MgLa2CoC (P4/mmm), at 6 GPa by DFT (PBEsol) => atomic volume 19.7 Å3/atom
TaTiSi (I4/mmm, tetragonal) by DFT (r2SCAN) => atomic volume 16.6 Å3/atom
Sn₃Ti₂S₅Se₅ (Cm, monoclinic), under biaxial strain of +3% in the (001) plane by PET-OMat-S+D3(BJ) (machine-learned potential) => atomic volume 22.9 Å3/atom
Sc₅CsS₈ (C2/m, monoclinic) by DFT (r2SCAN) => atomic volume 23.2 Å3/atom
ordered NbPdSi₀.₇₅Ge₀.₂₅ (Pm, monoclinic), ε_[010] = -3.6%, uniaxial by DFT (r2SCAN) => atomic volume 15.2 Å3/atom
Bi₄InSe₇ (P-3m1, trigonal), under biaxial strain of +1% in the (0001) plane by rVV10 => atomic volume 29.7 Å3/atom
Al₂Ga₃In₂P₇ (R3m, rhombohedral) by GFN1-xTB (tight binding) => atomic volume 23.0 Å3/atom
CuTi₃ (Pm-3m, cubic) by DFT (PBEsol) => atomic volume 15.1 Å3/atom; vs experiment: CuTi3 (P4/mmm): volume = 15.53 Å³/atom (diffraction)
InLi₆Ba₂ (P-3m1, trigonal), ε_[0001] = -1.5%, uniaxial by HISS => atomic volume 29.5 Å3/atom
BC₂V₆ (R-3, rhombohedral), under biaxial strain of +1% in the (0001) plane by SevenNet-0 (machine-learned potential) => atomic volume 11.2 Å3/atom
ordered Al₄.₅In₁.₅N (P-3m1, trigonal) by hybrid DFT (HSE06) => atomic volume 17.5 Å3/atom
SiP₂O₇ (P6₃/m, hexagonal), under biaxial strain of +1% in the (0001) plane by revTPSS => atomic volume 12.0 Å3/atom; vs experiment: unstrained SiP2O7 (P21/c): volume = 11.01 Å³/atom (diffraction)